First-principles data

Ti-Mo-Al compound Ti3MoAl2 (space group P-3m1); HSE06 hybrid DFT (remark: doubtful: it includes the strain energy of another functional's geometry); formation energy per atom: -0.4 eV per atom
NiPtZn10 (space group Imm2); PET-OMat-S (machine-learned potential); formation energy per atom: -0.2 eV per atom
As2Ge3S3Te3 (space group R3m); HSE06 hybrid DFT (remark: doubtful: it includes the strain energy of another functional's geometry); formation energy per atom: 0.0 eV per atom
Nb-Mo-Ni compound Nb2MoNi (space group P4/mmm); DFT (PBEsol); formation energy per atom: -0.1 eV per atom
Sr-Co-Pd-Ga compound Sr2CoPd3Ga4 (space group P-4m2); r2SCAN meta-GGA (remark: doubtful: it relaxed to a cell whose proportions differ from the given one's by over 8%); formation energy per atom: -0.6 eV per atom
Cd3HgS2Se2 (space group R3m); vdW-DF3-opt2 (remark: doubtful: it includes the strain energy of another functional's geometry); formation energy per atom: -0.5 eV per atom
Sr-La-Mg compound SrLa3Mg4 (space group I41/amd); PET-OMat-S (machine-learned potential); formation energy per atom: -0.1 eV per atom
LaSbO4 (space group I41/a); MACE-MPA-0 (machine-learned potential); formation energy per atom: -2.5 eV per atom
Ba2AgLiTe2F2 (space group P-4m2); HSE06 hybrid DFT; formation energy per atom: -2.3 eV per atom
strontium aluminum oxide (SrAl2O4) (space group P21/m); HSE06 hybrid DFT; formation energy per atom: -3.1 eV per atom; vs experiment: SrAl2O4 (P21): formation enthalpy = -2325 kJ/mol (298 K, Barin's thermochemical tables)
NdY2O4Cl (space group P4/mmm); r2SCAN meta-GGA (remark: doubtful: the cell isn't fully relaxed); formation energy per atom: -3.4 eV per atom
sodium zirconium chloride (NaZr2Cl6) (space group P-31m); SCAN (remark: doubtful: it includes the strain energy of another functional's geometry); formation energy per atom: -1.9 eV per atom
NaBaHfNbO6 (space group F-43m); DFT (PBEsol); formation energy per atom: -3.1 eV per atom
tantalum tin platinum telluride (TaSn2Pt2Te10) (space group C2/m); SCAN+rVV10 (remark: doubtful: it includes the strain energy of another functional's geometry); formation energy per atom: -0.2 eV per atom
Zr4S5Te3 (space group Pm); vdW-DF-C09 (remark: doubtful: it includes the strain energy of another functional's geometry); formation energy per atom: -1.5 eV per atom
strontium cadmium tin germanide (Sr3Cd2SnGe) (space group C2/c); GAM (remark: doubtful: it includes the strain energy of another functional's geometry); formation energy per atom: -0.1 eV per atom
potassium barium molybdenum telluride (KBaMo6Te6) (space group P-6); optPBE-vdW; formation energy per atom: -0.6 eV per atom
Sr2NiPdTe4 (space group C2/m); r2SCAN meta-GGA; formation energy per atom: -1.0 eV per atom
U-Pd-Al compound UPd4Al (space group F-43m); rVV10 (remark: doubtful: a missing or small moment may come from starting with too little spin, or none); formation energy per atom: -0.3 eV per atom
C46H44N6S2 (space group P-1); HSE06+D3(BJ) (remark: doubtful: it includes the strain energy of another functional's geometry); formation energy per atom: 0.0 eV per atom
InGaAl2BAs5 (space group Cm); HSE06 hybrid DFT; formation energy per atom: -0.3 eV per atom
Ir-Pt compound Ir4Pt5 (space group I4/mmm); PET-OMat-S (machine-learned potential); formation energy per atom: 0.1 eV per atom
sodium beryllium zinc phosphide (NaBe2Zn2P3) (space group R3m), 67% unlike-species pairs, R3m ordering; DFT (PBEsol); formation energy per atom: -0.3 eV per atom
TaW2Se4Te2 (space group P3m1); mBEEF (remark: doubtful: it includes the strain energy of another functional's geometry); formation energy per atom: -0.4 eV per atom
Ca-Ag compound CaAg2 (space group P6/mmm); RPA@r²SCAN; formation energy per atom: -0.2 eV per atom; vs experiment: CaAg2 (KHg2 type, Imma): formation enthalpy = -72.31 kJ/mol (solution calorimetry)
SrZnC2O6 (space group R-3); MACE-MPA-0 (machine-learned potential); formation energy per atom: -2.0 eV per atom
Re3ZrS4Te4 (space group R3m); BEEF-vdW (remark: doubtful: it includes the strain energy of another functional's geometry); formation energy per atom: -0.5 eV per atom
C16H11ClO (space group P1); rVV10; formation energy per atom: -0.2 eV per atom
ordered MgSnS1.5Se0.5 (space group R-3m); PET-OMat-S (machine-learned potential); formation energy per atom: -0.9 eV per atom
ordered Mg0.5Zn0.5S0.75Te0.25 (space group R3m); DFT (PBEsol); formation energy per atom: -0.9 eV per atom
PbMnC2O6 (space group R-3m); r2SCAN meta-GGA; formation energy per atom: -1.6 eV per atom
gadolinium aluminum hydride (GdAlH6) (space group R-3m); r2SCAN meta-GGA; formation energy per atom: -0.4 eV per atom